Formula  Symmetry  System  expt.  Functional  Remark  Result
MgSnO2  P4mm  at 6 GPa  -  HSE06@PBE  -  calculated lowest direct bandgap 2.306 eV
K₂Bi₂Mn₂O₇  P-3m1  -  -  DFT (r2SCAN)  -  magnetic moment 0.6 μB/atom
SnSi₃  P-4m2  -1% biaxial strain in the (110) plane  -  DFT (PBEsol)  without LO-TO splitting  highest phonon wavenumber at q = 0 (without LO–TO splitting) 460 cm⁻¹
rock-salt TaC  Fm-3m  -1% uniaxial strain along [111]  unstrained TaC (cubic, Fm-3m): a = 4.454 Å, density 14.5 g/cm³ (293 K)  DFT (PBEsol)  -  a 4.436 angstrom; calculated density 14.68 g/cm³; mean NN distance 2.218 angstrom; minimum distance from Ta to its nearest neighbors 2.218 angstrom; distance from tantalum to the furthest atom in its first coordination sphere 2.218 angstrom; average lateral strain 0.296 %
CdSn₃O₄  P4mm  on the lattice of CuSn3O4  -  rev-vdW-DF2  -  calculated energy band gap 0.0 eV
Hf₃ZrO₈  P1  -  -  GW (G0W0 from PBE)  -  calculated energy band gap 5.7 eV
VFe2Sn  Fm-3m  -  volume 13.23 Å³/atom (diffraction)  DFT (PBEsol)  not the ground state  mean atomic volume 13 Å³/atom
LiBiV₄O₁₂  P-1  at 7.5 GPa  -  DFT (PBEsol)  -  calculated lowest direct bandgap 1.245 eV
CoPdMn  I4mm  -  -  MACE-MPA-0 (machine-learned potential)  not the ground state; doubtful: it relaxed to a cell whose proportions differ from the given one's by over 8%  frequency of the lowest Γ-point optical mode (negative values denote imaginary frequencies) 121.6 cm⁻¹
AlB₃As₄  P-43m  -1.5% biaxial strain in the (001) plane  -  MACE-MPA-0 (machine-learned potential)  -  mean atomic volume 16 Å³/atom
TiFe₅Co₆  P2/m  -  -  EAM (force field)  -  frequency of the lowest Γ-point optical mode (negative values denote imaginary frequencies) 81.49 cm⁻¹
MoBiF  P-6m2  -  -  DFT (r2SCAN)  -  near-Fermi-level density of states (DOS, window half-width ≈ 0.2 eV) 0.791 states/eV per atom; spin polarisation near the Fermi level 53.25 %; largest atomic spin magnetic moment 1.845 μB
calcite-type iron borate  -  spins alternating (0001) planes  -  HSE03  -  calculated energy band gap 3.2 eV
Hg4BeSeTe4  R3m  -  -  PET-OMAD-S (machine-learned potential)  -  compression modulus 45 GPa
zinc-blende mercury selenide  -  -  volume 27.98 Å³/atom (diffraction)  MACE-MPA-0 (machine-learned potential)  -  mean atomic volume 31 Å³/atom
R8 Si  R-3  +2% biaxial strain in the (0001) plane, other dimensions held  -  DFT (PBE)  -  mean NN distance 2.385 angstrom; minimum distance from Si to its nearest neighbors 2.372 angstrom; distance from silicon to the furthest atom in its first coordination sphere 2.431 angstrom
Sc2InGaO6  P-3m1  -  -  DFT (LDA)  -  effective mass of electrons 0.30 m0
LiMgPdSn-type MnFeCoGe  -  -  -  DFT (PBEsol)  -  enthalpy of formation -0.2 eV atom⁻¹
Si9Ge3N16  P1  -0.5% biaxial strain in the (100) plane  -  PET-OMat-S (machine-learned potential)  -  elastic strain energy 0.761 meV atom⁻¹; half-trace of the in-plane stress tensor (compression negative) -2.183 GPa
copper hydride  P6₃mc  -  -  DFT (PBE)  -  calculated lowest direct bandgap 1.554 eV
HgZnS₂  P3m1  +1.6% uniaxial strain along [0001], other dimensions held  -  HSE06@PBE  -  calculated lowest direct bandgap 1.210 eV
fluorite-type silica  Fm-3m  -  SiO2 (α-quartz, P3121): formation enthalpy -911 kJ/mol (298 K)  DFT (PBEsol)  -  enthalpy of formation -1.7 eV atom⁻¹
Ta₂W₂Se₅Te₃  P3m1  -2.25% biaxial strain in the (0001) plane  -  PBE+D3(BJ)  -  strain perpendicular to the (0001) plane 1.371 %
CoRu3Si4  Pm  -  -  DFT (PBE)  -  near-Fermi-level density of states (DOS, window half-width ≈ 0.2 eV) 0.624 states/eV per atom; spin polarisation near the Fermi level -2.76 %; largest atomic spin magnetic moment 0.476 μB
CuGaSTe  R3m  +1% uniaxial strain along [0001]  -  DFT (PBEsol)  -  frequency of the lowest Γ-point optical mode (negative values denote imaginary frequencies) 48.76 cm⁻¹
WPtS₄  P-6m2  -2% biaxial strain in the (0001) plane  -  GFN1-xTB (tight binding)  -  mean atomic volume 16 Å³/atom
TaWO5  Amm2  -  -  vdW-DF  -  enthalpy of formation -2.6 eV atom⁻¹
LiErTa  P6₃/mmc  -  -  PET-OMat-S (machine-learned potential)  -  enthalpy of formation 0.4 eV atom⁻¹
Cu₂InGaO₄  P-3m1  -  -  PW91  -  effective mass of electrons 0.45 m0
Al₆NP₂As₃  P3m1  -  -  MACE-MPA-0 (machine-learned potential)  -  enthalpy of formation -0.5 eV atom⁻¹
Fe₃Co₃S₈  R-3m  -1.5% biaxial strain in the (0001) plane  -  SevenNet-0 (machine-learned potential)  -  mean atomic volume 15 Å³/atom
Lu₃Pt₂NiBi₃  Imm2  -  -  DFT (PBEsol)  -  mean atomic volume 23 Å³/atom